Formula  Space group  System  Method  Remark  Result  expt.
Fe6CoPt  #123  -  EAM (force field)  -  second-order elastic constant C44 129.7 GPa  -
NbCrCN  #156  -  MACE-MPA-0 (machine-learned potential)  without LO-TO splitting  ω_max(Γ) 440 1/cm  -
Mn2ZrTiO6  #146  ε_biax = +1.2% in the (0001) plane  GGA-PBEsol  not the ground state  cell volume per atom 11.4 Å³/atom  -
Ga4P2AsSb  #82  ε_biax = -0.8% in the (110) plane  GGA-PBEsol  -  directional harmonic mean hole mass ⟨1/m_h*⟩⁻¹ 0.129 mₑ; E_strain 1.533 meV per atom; average of the two in-plane principal stresses (tension taken as positive) -1.244 GPa  -
CaCl2-type CaBr2  Pnnm  -  GGA-PBEsol  -  ε(0) 7.5  -
Sn4SiSe10  P-3m1  -  optB88-vdW  -  Hill shear modulus 17.98 GPa; Hill-averaged Young's modulus 45.51 GPa; second-order elastic constant C11 98.17 GPa; second-order elastic constant C12 28.86 GPa; second-order elastic constant C13 16.51 GPa  -
In3GaTeSe3  Pm  -2.25% biaxial strain in the (001) plane  DFT-LDA  -  computed direct gap E_g,dir 0.483 eV  -
Tb4Co4Ge7  I4/mmm  -  GGA-PBE  -  a 13.76 angstrom; lattice constant c 5.408 angstrom  -
ordered Sn0.5Si0.5O2  #20  -  SevenNet-l3i5 (machine-learned potential)  without LO-TO splitting  ω_max(Γ) 997 1/cm  -
B11 TiAg  #129  -0.75% axial strain in the [100] direction  DFT-LDA  -  cell volume per atom 16.0 Å³/atom  unstrained TiAg (P4/mmm): volume = 17.17 Å³/atom (diffraction)
Na3Li3Cl4I2  #10  ε_biax = +3% in the (100) plane  HSE06@PBE  -  computed electronic band gap 3.72 eV  -
MgZn5O6  #21  -  SevenNet-0 (machine-learned potential)  -  cell volume per atom 12.4 Å³/atom  -
cubic BaZrO3  #221  ε_biax = -0.8% in the (110) plane  GGA-PBE  -  ε(0) 60.5  unstrained BaZrO3 (cubic perovskite, Pm-3m): static permittivity = 40 (ceramic, 10 K, dielectric spectroscopy)
SiC  #156  +3% axial strain in the [0001] direction  GFN1-xTB (tight binding)  -  cell volume per atom 11.5 Å³/atom  unstrained SiC (R3m): volume = 10.35 Å³/atom (diffraction)
Pb2HfTiO6  #107  ε_biax = +1% in the (100) plane  GGA-PBEsol  -  directional harmonic mean hole mass ⟨1/m_h*⟩⁻¹ 0.502 mₑ; E_strain 1.671 meV per atom; average of the two in-plane principal stresses (tension taken as positive) 2.295 GPa  -
AgNbOH3  #2  -  GGA-PBE  -  near-Fermi-level density of states (DOS, window half-width ≈ 0.4 eV) 0.274 states/eV per atom  -